Ba2SiTe4 [P21/m] was studied in r2SCAN+rVV10, where its bulk modulus B equals 26 GPa.
Nb6Sr2BaF20 [Cc] was studied in r2SCAN, where its bulk modulus B equals 37 GPa.
Al6ZnOs4Si [P1] was studied in r2SCAN, where its bulk modulus B equals 210 GPa.
Within r2SCAN, Mn2B [P-1] is found to have a bulk modulus B of 118 GPa.
As measured, Fe2SiO4 (Fd-3m) has a bulk modulus of 207 GPa (spinel). Within r2SCAN+U, gamma-Fe2SiO4 [Fd-3m] is found to have a bulk modulus B of 200 GPa.
Co23B6 [Fm-3m] was studied in r2SCAN, where its bulk modulus B equals 232 GPa.
Within r2SCAN+rVV10, Na4P2Se6 [P21/c] is found to have a bulk modulus B of 15 GPa.
Measurements on In2S3 (I41/amd) find a bulk modulus of 63 GPa (powder, high-pressure X-ray diffraction). In2S3 [I41/amd] was studied in r2SCAN+rVV10, where its bulk modulus B equals 60 GPa.
AlTlF6 [R-3] was studied in r2SCAN+rVV10, where its bulk modulus B equals 43 GPa.
Within r2SCAN, Ca6NaCsGe2As2 [P2/m] is found to have a bulk modulus B of 23 GPa.
Tl4SiCS6 [P-1] was studied in r2SCAN+rVV10, where its bulk modulus B equals 19 GPa.
TeSe2 [C2] was studied in r2SCAN+rVV10, where its bulk modulus B equals 22 GPa.
Within r2SCAN, GaCo2Dy6 [Immm] is found to have a bulk modulus B of 56 GPa.
VGaO4 [Cmcm] was studied in r2SCAN+U+rVV10, where its bulk modulus B equals 114 GPa.
Within r2SCAN, AlAu2Ir2Ti2 [I4/mmm] is found to have a bulk modulus B of 190 GPa.
Within r2SCAN+rVV10, InTa12Hf4Se7 [P4mm] is found to have a bulk modulus B of 94 GPa.